According to r2SCAN+rVV10, trigonal SbBAs2 (space group P-3m1) has a lowest optical phonon at the zone centre (negative if imaginary) of -28.70 cm⁻¹.

When NiGe (Pnma) is measured, the volume is 13.40 Å³/atom (diffraction). At the PET-OMat-S (machine-learned potential) level, orthorhombic NiGe shows a volume of 13.6 Å³ per atom.

At the HSE06@PBE level, Sr3MgPtO6 (space group R-3c) (+0.8% uniaxial strain along [1-100]) shows a computed band gap of 4.58 eV.

At the HSE06@PBE level, trigonal ordered In0.25Ga0.75Te0.5Se0.5 (space group P3m1) (-2% uniaxial strain parallel to [0001]) (remark: doubtful: the step to a band edge, which was taken from another method's bands, may not hold here) shows a computed band gap of 0.00 eV.

According to DFT (PBEsol), Rb2NaScF6 (space group Fm-3m) has a volume of 15.8 Å³ per atom.

According to DFT (PBE), PbSiGe2 (space group Pmm2) (+4.5% uniaxial strain along [100]) has a longest distance from Pb to its first shell of neighbours of 2.744 Å and a mean transverse strain of -1.095 %.

Experimentally, unstrained SiO2 (P42/mnm) has an optical gap of 8.75 eV (single crystal, 290 K, optical absorption threshold). According to PBE0@PBE, high quartz (SiO2) (-1% uniaxial strain parallel to [11-20]) has a computed smallest direct gap of 8.315 eV.

At the RPBE level, cubic MgO2 (magnesium oxide) (space group Fm-3m) shows a density of states within about 0.2 eV of the Fermi level of 1.177 states/eV per atom, a mean Fermi velocity of 3.647 10⁵ m/s and an energy relative to the Pa-3 structure of 630.4 meV/atom.